Simulation summary

WC gives the (110) surface of L21 Ru2FeSn (film 8.7 angstroms in thickness) a net spin moment of 0.90 Bohr magnetons per atom.
As measured, VFeCoSi (alloy, Fm-3m) has a saturation moment per atom of 0.525 μB (film, 10 K, saturation magnetisation). PBE predicts that quaternary Heusler VFeCoSi has a net spin moment of 0.49 Bohr magnetons per atom.
r²SCAN+rVV10 gives CrMnAlSb [P21] a net spin moment of 1.26 Bohr magnetons per atom.
HSE06 gives monoclinic MnPtS4 [P2/m] a net spin moment of 0.50 Bohr magnetons per atom.
When Ni (Fm-3m) is measured, the saturation moment per atom is 0.6 μB (bulk). vdW-DF-cx gives cubic nickel [Fm-3m] a net spin moment of 0.61 Bohr magnetons per atom.
BLYP gives monoclinic Fe3Co2Pt [P2/m] a net spin moment of 2.00 Bohr magnetons per atom.
r2SCAN gives tetragonal Co2AgCu [P4mm] a net spin moment of 0.91 Bohr magnetons per atom.
PBE predicts that an ultrathin sheet of MgFeClI3 has a net spin moment of 0.67 Bohr magnetons per atom.
r2SCAN gives the (010) surface of orthorhombic MnFe2Co [Imm2] (film 8.1 angstroms in thickness) a net spin moment of 2.72 Bohr magnetons per atom.
PBEsol predicts that the (110) surface of tetragonal CoAgAl2 [P4/mmm] (film 8.1 angstroms in thickness) has a net spin moment of 0.01 Bohr magnetons per atom.
WC gives a slab model of the (100) surface of Pd2Ni3 (~7 Å slab cut parallel to {211} of the cubic parent structure, with Au occupying the outermost Pd sites) a net spin moment of 0.47 Bohr magnetons per atom.
PBEsol predicts that tetragonal BaCoNiAs2 [I-4m2] has a net spin moment of 0.19 Bohr magnetons per atom.